DFT results

[Stillinger-Weber (force field)] ordered W0.5Mo0.5S2, nanosheet, +2.25% biaxial strain in its plane: lowest zone-centre optic mode frequency (negative when imaginary) = 139.4 cm-1
[SevenNet-0 (machine-learned potential)] Al2CuPt (space group P3m1, trigonal): lowest zone-centre optic mode frequency (negative when imaginary) = 61.71 cm-1
[r2SCAN meta-GGA] zirconium(III) nitride (space group P6_3/mmc, hexagonal), -3% biaxial strain in the (0001) plane: lowest zone-centre optic mode frequency (negative when imaginary) = 188.9 cm-1
[DFT (PBEsol)] Zr3Ge3N8 (space group Imm2, orthorhombic): lowest zone-centre optic mode frequency (negative when imaginary) = 94.61 cm-1
[DFT-LDA] lithium indate (space group P6_3/mmc, hexagonal): lowest zone-centre optic mode frequency (negative when imaginary) = -129.1 cm-1, average electronic part of the relative permittivity = 3.687
[DFT (PBE)] MgBaS2 (space group R-3m, rhombohedral): lowest zone-centre optic mode frequency (negative when imaginary) = 102.3 cm-1, average electronic part of the relative permittivity = 5.589, directionally averaged long-wavelength refractive index = 2.364, optical birefringence (extraordinary minus ordinary) = 0.057
[DFT (PBEsol)] CdHgTe2 (space group P-4m2): lowest zone-centre optic mode frequency (negative when imaginary) = 25.58 cm-1
[DFT (PBE)] β-cristobalite silicon(IV) oxide (space group I-42d, tetragonal), -0.5% biaxial strain in the (001) plane: lowest zone-centre optic mode frequency (negative when imaginary) = 127.9 cm-1, average electronic part of the relative permittivity = 2.208, directionally averaged long-wavelength refractive index = 1.486, optical birefringence (extraordinary minus ordinary) = 0.007 [expt.: unstrained SiO2 (phase not stated): electronic permittivity 2.37; unstrained SiO2 (quartz (amethyst), P3121): size of the birefringence 0.009 (single crystal); unstrained SiO2 (quartz, P3121): refractive index 1.552 (single crystal, at 515 nm)]
[PET-OMAD-S (machine-learned potential)] TiHfCN (space group P4/mmm), -0.8% uniaxial strain along [001]: lowest zone-centre optic mode frequency (negative when imaginary) = 224.3 cm-1
[DFT (PBE)] delafossite CuAlO2 (space group R-3m), +2.4% biaxial strain in the (0001) plane: lowest zone-centre optic mode frequency (negative when imaginary) = 151.8 cm-1, average electronic part of the relative permittivity = 5.370, directionally averaged long-wavelength refractive index = 2.317, optical birefringence (extraordinary minus ordinary) = -0.289 [expt.: unstrained CuAlO2 (R-3m): electronic permittivity 5.1 (single crystal, in the basal plane, fit to refractive-index dispersion from interference fringes)]
[DFT (PBEsol)] BiSbSe2Te, nanosheet, -2% biaxial strain in its plane: lowest zone-centre optic mode frequency (negative when imaginary) = 47.82 cm-1
[PET-MAD-S 1.6 (machine-learned potential)] beta-tellurium(VI) oxide, at 5 GPa: lowest zone-centre optic mode frequency (negative when imaginary) = 231.5 cm-1